Calculated properties

Y3Bi2Te (Immm) by DFT (r2SCAN) -> shear modulus 36 GPa, Young's modulus E 91 GPa
MnNi6As (Fm-3m) by DFT (r2SCAN) -> shear modulus 86 GPa, Young's modulus E 224 GPa
KSnO2 (P-1) by r²SCAN+rVV10 -> shear modulus 23 GPa, Young's modulus E 58 GPa
CuGe2As3 (Cc) by DFT (r2SCAN) -> shear modulus 43 GPa, Young's modulus E 107 GPa
Sc2BiSe (I41/amd) by DFT (r2SCAN) -> shear modulus 42 GPa, Young's modulus E 105 GPa
Cs2Zn3S4 (Ibam) by DFT (r2SCAN) -> shear modulus 19 GPa, Young's modulus E 47 GPa
Sr2Cu15Zn2 (R-3m) by DFT (r2SCAN) -> shear modulus 39 GPa, Young's modulus E 105 GPa
Mg2Pd4AlSn (R-3m) by DFT (r2SCAN) -> shear modulus 51 GPa, Young's modulus E 135 GPa
Fe3Co4Si (I4/mmm) by DFT (r2SCAN) -> shear modulus 122 GPa, Young's modulus E 306 GPa
Ho2O3 (Ia-3) by DFT (r2SCAN) -> shear modulus 70 GPa, Young's modulus E 183 GPa [measured: shear modulus 65.54 GPa (polycrystal, sonic resonance), Young's modulus 172 GPa (ceramic, 298 K, extrapolated to zero porosity)]
Co3Pd4 (C2/m) by DFT (PBEsol) -> shear modulus 76 GPa, Young's modulus E 204 GPa
Rb3AlO3 (C2/m) by DFT (r2SCAN) -> shear modulus 14 GPa, Young's modulus E 37 GPa